HSE06 predicts that NbMo$_2$C$_2$N in Amm2 has a theoretical bandgap of 0.00 eV. GW (G0W0 from PBE) gives α-CdP$_2$ (-1% uniaxial strain along [010]) a theoretical bandgap of 2.00 eV. Experiment gives unstrained CdP2 (phase not stated) a band gap of 2.02 eV. HSE06 predicts that ordered In$_2$CS$_{0.5}$Se$_{0.5}$ in I$\bar{4}$ has a theoretical bandgap of 1.27 eV. HSE06 gives Rh in P6$_3$/mmc (+2% biaxial strain in the (0001) plane) a theoretical bandgap of 0.00 eV. When unstrained Rh (Fm-3m) is measured, the band gap is 0 eV (a metal, no gap).